Calculated properties

SrRhSn2 (Cmcm) was studied in DFT-r2SCAN, where its mass per unit volume equals 6.90 g/cc, its cohesive energy (E_coh) equals 4.12 eV atom⁻¹ and its total DOS at the Fermi energy equals 0.49 per eV per atom.
the cesium rubidium chloride Cs2RbCl3 (P-3m1, No. 164) was studied in an optimally tuned hybrid (PBE-based), where its optimally tuned short-range exact-exchange fraction equals 47.1 % and its Wannier function spread (tuning orbital) equals 2.02 Å².
LaPt2Si2 (P4/nmm) (no spin) was studied in DFT-PBE, where its atomic volume equals 18.5 Å3/atom.
the Ba-Cd-Bi compound Ba2Cd3Bi4 (Cmce, No. 64) was studied in r2SCAN+rVV10, where its formation energy per atom equals -0.60 eV atom⁻¹.
Within r2SCANh, CaGeN2 (I-42d, No. 122) is found to have a net magnetization of 0.00 μ_B/atom.
Tl2ZnSiTe4 (I-42m, No. 121) was studied in r2SCAN+rVV10, where its formation energy per atom equals -0.34 eV atom⁻¹.
Mn2FeGaC (C2/m) was studied in DFT-r2SCAN, where its mass per unit volume equals 6.75 g/cc, its decomposition energy (negative if stable) equals 35 meV atom⁻¹, its cohesive energy (E_coh) equals 4.42 eV atom⁻¹ and its total DOS at the Fermi energy equals 0.32 per eV per atom.
NbFe4Al5 (Cmmm) was studied in DFT-r2SCAN, where its mass per unit volume equals 5.98 g/cc, its decomposition energy (negative if stable) equals 82 meV atom⁻¹ and its cohesive energy (E_coh) equals 4.55 eV atom⁻¹.
SrPd2Zn (R-3m) was studied in DFT-r2SCAN, where its modulus of elasticity in shear equals 36 GPa and its E equals 94 GPa.
Within r2SCAN+U+rVV10 fit to orders, the iron oxide Fe2O3 (C2/c, No. 15) (transition: Curie) is found to have a Weiss temperature θ from a fit to spin-configuration energies of -1372 K. Measurements on Fe2O3 (α, R-3c) find a Curie-Weiss temperature of -2940 K (from susceptibility well above the Néel temperature).
the Y-In-Sn compound Y4In3Sn (Im-3m, No. 229) was studied in DFT-PBE, where its atomic volume equals 26.9 Å3/atom.
Within DFT-r2SCAN, NiCr(PO4)2 (C2/m) is found to have a formation energy per atom of -2.11 eV atom⁻¹.
Mn2AlIrO6 (R3) was studied in r2SCAN+U, where its atomic volume equals 10.4 Å3/atom.
Na3ScBr6 (P21/c) was studied in DFT-PBE, where its atomic volume equals 29.3 Å3/atom. Experimentally, Na3ScBr6 (P-31c) has a volume of 29.78 Å³/atom (diffraction).
Zr2Si (I4/mcm) was studied in the RPA on formation and cohesion (on PBEsol's orbitals), where its RPA atomization energy per atom equals 6.25 eV atom⁻¹.
the magnesium manganese nickel silicide MgMn2Ni3Si3 (Pnma, No. 62) was studied in DFT-r2SCAN, where its formation energy per atom equals -0.46 eV atom⁻¹.
Within r2SCAN+U, LiFe5O8 (R-3m) is found to have a largest atom-resolved magnetic moment of 3.95 μ_B, a net magnetization of 0.40 T and a lowest energy among non-FM spin configurations, referenced to FM of -258 meV per magnetic atom. Experiment gives LiFe5O8 (P4332) a saturation magnetisation of 0.39 T (saturation).
KAsS2 (Cc, No. 9) was studied in DFT-r2SCAN, where its formation energy per atom equals -0.76 eV atom⁻¹.
Within DFT-r2SCAN, the hafnium cobalt phosphide Hf4CoP (Fdd2, No. 43) is found to have a largest atom-resolved magnetic moment of 1.21 μ_B, a net magnetization of 0.00 T, a modulus of the electron spin polarization P(E_F) of 0.0 % and a lowest energy among non-FM spin configurations, referenced to FM of -91 meV per magnetic atom.
the scandium platinum gold germanide ScPt4AuGe (P4/mmm, No. 123) (non-spin-polarized) was studied in DFT-r2SCAN, where its bulk modulus B_0 equals 196 GPa.
the Mg-Pd-Sn compound MgPdSn (Pnma, No. 62) was studied in DFT-PBE, where its net magnetization equals 0.00 μ_B/atom.
Within DFT-PBE, the barium chromium manganese arsenide Ba3Cr4Mn2As6 (I4/mmm, No. 139) is found to have a mass per unit volume of 5.95 g/cc, a decomposition energy (negative if stable) of 8 meV atom⁻¹, a cohesive energy (E_coh) of 3.75 eV atom⁻¹ and a total DOS at the Fermi energy of 0.52 per eV per atom.
Within r2SCAN+rVV10, Ti2N2BrCl (Pc) is found to have a net magnetization of 0.00 μ_B/atom.
Within r2SCAN+rVV10, GeSiH2Cl6 (Cm) is found to have a mass per unit volume of 1.98 g/cc and a cohesive energy (E_coh) of 3.15 eV atom⁻¹.
the iron niobium molybdenum selenide FeNbMo2Se8 (Pmm2, No. 25) was studied in r2SCAN+rVV10 (remark: the magnetic order is undecided), where its largest atom-resolved magnetic moment equals 1.85 μ_B, its net magnetization equals 0.05 T, its modulus of the electron spin polarization P(E_F) equals 83 % and its lowest energy among non-FM spin configurations, referenced to FM equals 1 meV per magnetic atom.
Within DFT-r2SCAN, the rubidium iron iodide Rb2FeI4 (P21, No. 4) is found to have a largest atom-resolved magnetic moment of 3.45 μ_B and a net magnetization of 0.00 T.
the Ac-Mg-Ag compound Ac2MgAg (Fm-3m, No. 225) was studied in DFT-r2SCAN, where its formation energy per atom equals -0.13 eV atom⁻¹.
Within DFT-r2SCAN, the Zr-Fe-Al compound Zr4FeAl2 (Cmmm, No. 65) is found to have an atomic volume of 19.2 Å3/atom.
Within diffusion Monte Carlo on cohesion (with LDA's fixed nodes), ScSiTe3 (R-3, No. 148) is found to have a DMC atomization energy per atom of 3.97 eV atom⁻¹.
the zinc manganese chromium oxide ZnMnCrO4 (C2221, No. 20) was studied in DFT-r2SCAN, where its mass per unit volume equals 5.36 g/cc and its cohesive energy (E_coh) equals 4.91 eV atom⁻¹. When ZnMnCrO4 (I41/amd) is measured, the density is 5180 kg/m³.
Within DFT-PBE, the zirconium cobalt germanide ZrCo2Ge2 (I4/mmm, No. 139) is found to have a formation energy per atom of -0.48 eV atom⁻¹.
Within spin-polarised G₀W₀@HSE06, perovskite RbMnF3 is found to have a HSE06+G0W0 offset of the lowest empty d level above the conduction band minimum of 2.61 eV.